DFT results

Zr2Ti2C3 [C2/m] / r²SCAN / lattice constant a: 10.86 Å / lattice constant b: 3.258 Å / lattice constant c: 5.481 Å / density: 5.553 g/cm³ / mean distance to the nearest neighbour: 2.178 Å / β of the conventional cell: 104.4 °
C13H10N4O5 [C2], at 1.5 GPa / r2SCAN+D3(BJ) / lattice constant a: 19.87 Å / lattice constant b: 4.661 Å / lattice constant c: 6.515 Å / density: 1.772 g/cm³ / mean distance to the nearest neighbour: 1.147 Å / shortest distance from O to its first shell of neighbours: 1.223 Å [lab value: C13H10N4O5 (C2): a = 20.95, b = 4.712, c = 6.715 Å (single crystal, single-crystal X-ray diffraction, on the paper's own axes)]
bismuth selenide Bi$_{2}$Se$_{3}$ [C2/m], at 1 GPa / HSE06+D3 / lattice constant a: 14.74 Å / lattice constant b: 4.007 Å / lattice constant c: 9.425 Å / density: 7.828 g/cm³ / mean distance to the nearest neighbour: 2.719 Å / shortest distance from Bi to its first shell of neighbours: 2.713 Å [lab value: Bi2Se3 (hexagonal, R-3m) at ambient pressure: density = 7.5 g/cm³ (298 K)]
CaBaNH [P6$_{3}$mc], +1.2% uniaxial strain along [0001] / HSE / lattice constant a: 4.285 Å / lattice constant c: 9.798 Å / density: 4.101 g/cm³ / mean distance to the nearest neighbour: 2.428 Å / shortest distance from Ba to its first shell of neighbours: 2.483 Å / mean transverse strain: -0.221 %
V3Te2Se2 [C2/m], no spin / GGA-PBEsol / lattice constant a: 13.71 Å / lattice constant b: 3.408 Å / lattice constant c: 6.307 Å / density: 7.141 g/cm³ / mean distance to the nearest neighbour: 2.489 Å
C$_{10}$H$_{6}$Se$_{2}$ [P-1] / HSE06+D3 / lattice constant a: 5.752 Å / lattice constant b: 7.910 Å / lattice constant c: 10.00 Å / density: 2.146 g/cm³ / mean distance to the nearest neighbour: 1.237 Å / shortest distance from C to its first shell of neighbours: 1.079 Å
zirconium rhenium aluminum silicide Zr$_{3}$ReAl$_{3}$Si$_{2}$ [P-62m] / r²SCAN / lattice constant a: 6.604 Å / lattice constant c: 4.110 Å / density: 6.385 g/cm³ / mean distance to the nearest neighbour: 2.659 Å / shortest distance from Si to its first shell of neighbours: 2.579 Å / longest distance from Si to its first shell of neighbours: 2.845 Å
anatase-type ZrO2 [I41/amd] / GGA-PBEsol / lattice constant a: 4.001 Å / lattice constant c: 10.66 Å / density: 4.796 g/cm³ / mean distance to the nearest neighbour: 2.067 Å [lab value: ZrO2 (monoclinic baddeleyite, P21/c): density = 5850 kg/m³, or 5.85 g/cm³ (298 K)]
niobium ruthenium germanide NbRuGe [P-6m2] / r²SCAN / lattice constant a: 4.271 Å / lattice constant c: 2.914 Å / density: 9.614 g/cm³ / mean distance to the nearest neighbour: 2.599 Å
calcium cobalt antimonide CaCoSb$_{2}$ [P4/nmm], at 4 GPa / GGA-PBEsol / lattice constant a: 4.203 Å / lattice constant c: 9.494 Å / density: 6.782 g/cm³ / mean distance to the nearest neighbour: 2.767 Å / shortest distance from Sb to its first shell of neighbours: 2.486 Å / longest distance from Sb to its first shell of neighbours: 3.218 Å
PtSeO$_{4}$ [Cmcm], at 2.5 GPa / HSE / lattice constant a: 6.461 Å / lattice constant b: 6.773 Å / lattice constant c: 6.365 Å / density: 8.061 g/cm³ / mean distance to the nearest neighbour: 1.843 Å / shortest distance from O to its first shell of neighbours: 1.685 Å
alpha-SnSe / r2SCAN+rVV10 / lattice constant a: 11.59 Å / lattice constant b: 4.131 Å / lattice constant c: 4.572 Å / density: 5.996 g/cm³ / mean distance to the nearest neighbour: 2.755 Å / shortest distance from Sn to its first shell of neighbours: 2.755 Å [lab value: a = 11.502, b = 4.153, c = 4.443 Å (alpha-SnSe, GeS type, orthorhombic Pnma, Pnma setting, powder x-ray diffraction, on the paper's own axes), density = 6.18 g/cm³ (orthorhombic distorted rock salt, 300 K)]
ordered Al$_{0.625}$Ga$_{0.375}$P$_{0.5}$As$_{0.5}$ [P1], -1.5% uniaxial strain along [100] / GGA-PBEsol / lattice constant a: 6.860 Å / lattice constant b: 7.056 Å / lattice constant c: 7.294 Å / density: 4.620 g/cm³ / mean distance to the nearest neighbour: 2.523 Å / shortest distance from As to its first shell of neighbours: 2.568 Å
Hf-Zn-In compound Hf$_{4}$Zn$_{2}$In$_{5}$ [P2/m] / r²SCAN / lattice constant a: 7.481 Å / lattice constant b: 3.160 Å / lattice constant c: 9.506 Å / density: 10.52 g/cm³ / mean distance to the nearest neighbour: 2.795 Å / β of the conventional cell: 94.78 °
cesium mercury bromide CsHgBr$_{3}$ [Pm-3m] / r²SCAN / lattice constant a: 5.608 Å / density: 5.396 g/cm³ / mean distance to the nearest neighbour: 3.037 Å [lab value: a = 5.77 Å (perovskite)]
Sr$_{2}$GeO$_{2}$Te$_{2}$ [C2/m], at 3 GPa / HSE / lattice constant a: 11.82 Å / lattice constant b: 4.024 Å / lattice constant c: 7.563 Å / density: 5.803 g/cm³ / mean distance to the nearest neighbour: 2.291 Å / shortest distance from Sr to its first shell of neighbours: 2.467 Å
magnesium indium hafnium oxide MgIn$_{2}$HfO$_{6}$ [R-3], -0.5% uniaxial strain along [1-100] / HSE / lattice constant a: 5.394 Å / lattice constant c: 14.65 Å / density: 7.108 g/cm³ / mean distance to the nearest neighbour: 2.083 Å / shortest distance from O to its first shell of neighbours: 2.078 Å / longest distance from O to its first shell of neighbours: 2.368 Å
Co-Ni-Cu-Sn compound Co$_{2}$NiCu$_{3}$Sn$_{2}$ [Pm], +0.5% uniaxial strain along [001] / GGA-PBEsol / lattice constant a: 4.622 Å / lattice constant b: 4.220 Å / lattice constant c: 5.342 Å / density: 9.635 g/cm³ / mean distance to the nearest neighbour: 2.548 Å / shortest distance from Co to its first shell of neighbours: 2.520 Å
Al$_{3}$BNP$_{3}$ [Cm], -2% biaxial strain in the (010) plane / r²SCAN / lattice constant a: 11.45 Å / lattice constant b: 3.547 Å / lattice constant c: 6.048 Å / density: 2.721 g/cm³ / mean distance to the nearest neighbour: 1.968 Å / shortest distance from B to its first shell of neighbours: 1.595 Å
hafnium titanium nitride Hf$_{4}$TiN$_{4}$ [I4/m] / r²SCAN / lattice constant a: 6.997 Å / lattice constant c: 4.543 Å / density: 12.21 g/cm³ / mean distance to the nearest neighbour: 2.169 Å
Sn3O4 [P21/c], +1.5% biaxial strain in the (100) plane / r2SCAN+rVV10 / lattice constant a: 8.051 Å / lattice constant b: 4.919 Å / lattice constant c: 5.848 Å / density: 6.047 g/cm³ / mean distance to the nearest neighbour: 2.077 Å / shortest distance from Sn to its first shell of neighbours: 2.070 Å
Pt-Sn compound Pt$_{5}$Sn$_{2}$ [P4/mmm], +2% uniaxial strain along [110] / r²SCAN / lattice constant a: 4.060 Å / lattice constant c: 7.504 Å / density: 16.29 g/cm³ / mean distance to the nearest neighbour: 2.738 Å / shortest distance from Sn to its first shell of neighbours: 2.703 Å / longest distance from Sn to its first shell of neighbours: 2.899 Å
lanthanum copper oxide La$_{4}$CuO$_{7}$ [C2/m] / r²SCAN / lattice constant a: 13.34 Å / lattice constant b: 4.050 Å / lattice constant c: 9.204 Å / density: 6.684 g/cm³ / mean distance to the nearest neighbour: 2.200 Å / β of the conventional cell: 133.1 °
In$_{5}$B$_{2}$P$_{5}$As$_{2}$ [Imm2] / r²SCAN / lattice constant a: 3.861 Å / lattice constant b: 3.884 Å / lattice constant c: 40.84 Å / density: 4.883 g/cm³ / mean distance to the nearest neighbour: 2.380 Å
zinc telluride ZnTe [Pnma], at 2 GPa / r²SCAN / lattice constant a: 8.738 Å / lattice constant b: 4.220 Å / lattice constant c: 6.006 Å / density: 5.788 g/cm³ / mean distance to the nearest neighbour: 2.579 Å / shortest distance from Te to its first shell of neighbours: 2.579 Å [lab value: ZnTe (zincblende, F-43m) at ambient pressure: density = 5.7 g/cm³]
Ti$_{2}$CN [C2/m], -1.5% uniaxial strain along [100] / r²SCAN / lattice constant a: 9.895 Å / lattice constant b: 3.038 Å / lattice constant c: 5.264 Å / density: 5.187 g/cm³ / mean distance to the nearest neighbour: 2.123 Å / shortest distance from C to its first shell of neighbours: 2.120 Å
Ti-Pd-Pt-In compound Ti$_{3}$Pd$_{2}$PtIn$_{3}$ [P-62m], +1.2% uniaxial strain along [0001] / r²SCAN / lattice constant a: 7.607 Å / lattice constant c: 3.174 Å / density: 9.354 g/cm³ / mean distance to the nearest neighbour: 2.761 Å / shortest distance from Pd to its first shell of neighbours: 2.709 Å / longest distance from Pd to its first shell of neighbours: 3.174 Å
indium antimonide InSb [Pmna], -1.5% uniaxial strain along [001] / r²SCAN / lattice constant a: 5.860 Å / lattice constant b: 24.59 Å / lattice constant c: 3.111 Å / density: 7.009 g/cm³ / mean distance to the nearest neighbour: 3.055 Å / shortest distance from Sb to its first shell of neighbours: 3.027 Å [lab value: unstrained InSb (zinc blende, F-43m): density = 5.789 g/cm³]
In4Te2SeS [R3m] / r2SCAN+D3(BJ) / lattice constant a: 4.144 Å / lattice constant c: 51.15 Å / density: 5.405 g/cm³ / mean distance to the nearest neighbour: 2.713 Å
C28H20N2O4 [C2/c], at 1.5 GPa / r2SCAN+D3(BJ) / lattice constant a: 22.89 Å / lattice constant c: 16.55 Å / density: 1.605 g/cm³ / mean distance to the nearest neighbour: 1.157 Å / shortest distance from N to its first shell of neighbours: 1.378 Å / longest distance from N to its first shell of neighbours: 1.444 Å [lab value: C28H20N2O4 (C2/c): a = 23.385, b = 5.364, c = 17.487 Å (single crystal, 123 K, single-crystal X-ray diffraction, on the paper's own axes)]
mitrofanovite Pt$_{3}$Te$_{4}$ / r2SCAN+rVV10 / lattice constant a: 3.997 Å / lattice constant c: 35.96 Å / density: 10.97 g/cm³ / mean distance to the nearest neighbour: 2.643 Å [lab value: a = 3.99, c = 35.4 Å (trigonal layered mitrofanovite, single crystal, hexagonal setting, synchrotron X-ray diffraction)]
strontium gallium arsenide Sr$_{3}$Ga$_{2}$As$_{4}$ [C2/c], +1.6% biaxial strain in the (100) plane / HSE / lattice constant a: 13.42 Å / lattice constant b: 10.69 Å / lattice constant c: 6.938 Å / density: 4.683 g/cm³ / mean distance to the nearest neighbour: 2.697 Å / shortest distance from Ga to its first shell of neighbours: 2.485 Å [lab value: unstrained Sr3Ga2As4 (C2/c): density = 4.847 g/cm³ (single crystal, 200 K, calculated from X-ray cell)]